crystal  symmetry  system  functional  remark  result  expt.
ZrTaSi2  Pmm2  -  PET-MAD-S 1.6 (machine-learned potential)  doubtful: it relaxed to a cell whose proportions differ from the given one's by over 8%; without LO-TO splitting  highest zone-center phonon 397 cm-1  -
Ba2InSbSe5  Cmc21  +3% biaxial strain in the (001) plane, other dimensions held  CHGNet 0.3.0 (machine-learned potential)  -  energy relative to the unstrained cell 6.741 meV/atom; mean in-plane stress, positive in tension 1.095 GPa  -
In2GaP3  Imm2  -  PET-MAD-S 1.6 (machine-learned potential)  -  formation energy -0.41 eV/atom  -
manganese phosphorus trisulfide (MnPS3)  C2/m  -  DFT (r2SCAN)  -  largest spin moment on one atom 4.252 μB  ordered moment 4.43 μB (monoclinic layered, antiferromagnetic, for Mn, neutron powder diffraction)
cubic antiperovskite MgCNi3  -  -0.8% (001) biaxial strain  SCAN  -  density of states within about 0.2 eV of the Fermi level 0.838 states/eV per atom  -
nickel bromide (NiBr2)  -  free-standing 2D crystal  PBEsol+U  -  ionization potential 6.62 eV  -
WTiO4  Cmmm  -  DFT-PBE  -  formation energy -2.42 eV/atom  -
NaAgClBr  R3m  ε_biax = +3% in the (0001) plane, all other strains zero  DFT-PBE  -  lowest optical phonon at the zone centre (negative if imaginary) 30.43 cm⁻¹; mean electronic relative permittivity 3.553  -
Sc4AlN5  Immm  -  SevenNet-0 (machine-learned potential)  -  formation energy -1.77 eV/atom  -
CdZnSSe  P3m1  -  PBE0  -  calculated smallest direct gap 2.395 eV  Cd0.5Zn0.5S0.5Se0.5 (wurtzite, P63mc): band gap 2.45 eV (film, 300 K, optical transmission)
Cu3Au-type PtNi3  -  under 4 GPa  PET-OMat-S (machine-learned potential)  without LO-TO splitting  highest zone-center phonon 266 cm-1  -
Li2ZrWO6  R3  ε_biax = -1.5% in the (0001) plane, all other strains zero  MACE-MPA-0 (machine-learned potential)  -  energy relative to the unstrained cell 4.208 meV/atom; mean in-plane stress, positive in tension -4.098 GPa  -
In3GaSe3S  -  sheet, -1.5% biaxial strain in its plane  DFT (r2SCAN)  -  hole mass (harmonic mean over directions) 0.356 m_e; energy relative to the unstrained cell 4.108 meV/atom; mean in-plane stress, positive in tension -1.306 N/m  -
Ba2TiPbO6  Fm-3m  -  DFT-PBEsol  -  Poisson's ratio (Hill average) 0.258; longitudinal speed of sound in a polycrystal 5.924 km/s; transverse speed of sound in a polycrystal 3.384 km/s; elastic Debye temperature 465.1 K  -
AsTaO2Se2  Cmmm  -  DFT (r2SCAN)  -  density of states within about 0.4 eV of the Fermi level 0.106 states/eV per atom  -
HfCSi  Fdd2  under 1.5 GPa  DFT-PBE  doubtful  lattice constant b 7.121 Å  -